Calculated properties

AM05 run on LiF finished: volume = 8.2 Å³/atom; vs experiment: volume 8.17 Å³/atom (diffraction)
HSE06+D3 run on xenotime ErPO4 finished: formation energy from the elements = -3.28 eV/atom; vs experiment: formation enthalpy -1985 kJ/mol (powder, 298 K, oxide-melt drop solution calorimetry)